LDA gives ordered W0.5Mo0.5S2 (P-6m2, hexagonal) (+1.5% isotropic strain within the (0001) plane) a theoretical electronic band gap of 0.62 eV. Measurements on unstrained W0.5Mo0.5S2 (alloy, P63/mmc) find a band gap of 1.4 eV (photoluminescence at ambient conditions).
GW (G0W0@PBE) predicts that AlAs3Ga2 (P3m1, trigonal) (uniaxial ε_[11-20] = +2%, ε⊥ = 0) has a theoretical electronic band gap of 0.94 eV.
GW (G0W0@LDA) gives Be2CCaS (P3m1, trigonal) a theoretical electronic band gap of 2.24 eV.
PBEsol gives As2Mg3P2Sb2 (Cmm2, orthorhombic) (uniaxial ε_[010] = +1%, ε⊥ = 0) a theoretical electronic band gap of 0.00 eV.